Calculated properties

crystal & space group & system & measured & functional & result \\
\hline
Pb$_{2}$HfZrO$_{6}$ & I4mm, tetragonal & -1% (110) biaxial strain & - & DFT-PBEsol & mean electron effective mass 0.31 electron masses \\
InGa$_{3}$Al$_{2}$N$_{6}$ & P3m1, trigonal & - & - & PET-MAD-S 1.6 (machine-learned potential) & formation energy -0.85 eV per atom \\
SnSeS & P1, triclinic & +0.5% (001) biaxial strain & - & PET-OMat-S+D3(BJ) (machine-learned potential) & energy relative to the unstrained cell 0.473 meV/atom; mean in-plane stress, positive in tension 0.599 GPa \\
Cs$_{4}$MgAs$_{2}$Cl$_{12}$ & R$\bar{3}$m, rhombohedral & -0.5% (10$\bar{1}$0) biaxial strain & - & DFT-PBEsol & lattice constant c 35.35 Å; density 3.460 g/cm³; mean distance to the nearest neighbour 2.646 Å; shortest distance from As to its first shell of neighbours 2.324 Å; longest distance from As to its first shell of neighbours 2.324 Å; strain normal to the (10-10) plane 0.320 % \\
MgSc2S4 & Fd-3m & started as Fd-3m & band gap = 3.0 eV (powder, 300 K, optical) & DFT-r2SCAN & computed smallest direct gap 1.995 eV \\
Ti$_{3}$SiS$_{8}$ & R$\bar{3}$m, rhombohedral & - & - & PET-OMAD-S (machine-learned potential) & shear modulus (Hill average) 31.34 GPa; Young's modulus (Hill average) 78.30 GPa; elastic constant C11 95.68 GPa; elastic constant C12 27.48 GPa; elastic constant C13 26.60 GPa; elastic constant C33 116.9 GPa \\
cubic barium titanate & - & +1.2% (001) biaxial strain & unstrained BaTiO3 (Pm-3m): volume = 12.86 Å³/atom (diffraction) & rigid-ion Morse (force field) & volume 13.0 Å³ per atom \\
YFeNi$_{4}$Se$_{8}$ & F$\bar{4}$3m, cubic & - & - & PBE+rVV10L & density of states within about 0.4 eV of the Fermi level 0.636 states/eV per atom; spin polarisation near the Fermi level 29.44 %; largest spin moment on one atom 2.932 μB \\